HSE06 predicts that chalcopyrite MgSiP$_2$ (uniaxially strained by -1.5% along [110]) has a computed minimum direct energy gap of 2.071 eV, a harmonic average of the effective mass of holes over crystal directions of 0.362 mₑ, an energy difference ΔE with respect to the unstrained lattice of 1.318 meV per atom and a σ$_{uniaxial}$ (tensile > 0) of -1.354 GPa. Experimentally, unstrained MgSiP2 (chalcopyrite, I-42d) has a band gap of 2.34 eV (UV-vis-NIR transmittance).
HSE06 predicts that Cd1 O6 Ta2 (P4$_2$/mnm) (using the ZnTa$_2$O$_6$ cell parameters) has a computed minimum direct energy gap of 4.537 eV.
PBEsol predicts that Ga1 In2 N5 Sc2 (R3m) has a computed minimum direct energy gap of 1.797 eV.
r²SCAN+D3(BJ) gives Hf2 Se4 Te2 Zr1 (C2/m) (remark: doubtful: the gap is so narrow that the bands may be crossed or inverted) a computed minimum direct energy gap of 0.407 eV.
optB88-vdW gives Ga1 In7 Se5 Te3 (P3m1) (remark: doubtful: the gap is so narrow that the bands may be crossed or inverted) a computed minimum direct energy gap of 0.159 eV.
HSE06 predicts that Mg2Cd5S5Se2 (R3m) has a computed minimum direct energy gap of 1.366 eV and a harmonic average of the effective mass of holes over crystal directions of 0.482 mₑ.
HSE06@PBE gives InAl5Sb6 (Pm) (+1% biaxial strain in the (001) plane) a computed minimum direct energy gap of 1.629 eV.
HISS gives C$_{10}$H$_4$Br$_2$N$_4$S$_4$ (P2$_1$/c) (P = 3 GPa) a computed minimum direct energy gap of 2.000 eV and a harmonic average of the effective mass of holes over crystal directions of 1.006 mₑ.
HSE06+D3 predicts that alpha-KrF$_2$ (P = 2 GPa) has a computed minimum direct energy gap of 5.431 eV.
r²SCAN0 gives Ba3 Ca1 Ge2 O8 (P$\bar{3}$m1) a computed minimum direct energy gap of 7.203 eV.
HSE12s predicts that Cl (Pbca) (at 8 GPa) has a computed minimum direct energy gap of 3.534 eV and a harmonic average of the effective mass of holes over crystal directions of 1.642 mₑ.
DD-r²SCANH gives Ag2 Ca1 Mg2 N6 Si2 Sr1 (C2) a computed minimum direct energy gap of 3.041 eV.
MGGAC predicts that Cs1 F6 In1 Zn1 (P312) has a computed minimum direct energy gap of 5.502 eV.
HSE06 gives C$_2$H$_2$Cl$_4$ (P2$_1$/c) a computed minimum direct energy gap of 6.801 eV and a harmonic average of the effective mass of holes over crystal directions of 2.740 mₑ.
HSE06 predicts that InGaAlSb3 (Cm) (-3% uniaxial strain along [001]) (remark: doubtful: the k-mesh, or the interpolation on it, may be too coarse) has a computed minimum direct energy gap of 0.978 eV.
HSE06 gives Ti3WN6 (Cmc21) (on the lattice of Zr3WN6) a computed minimum direct energy gap of 2.165 eV.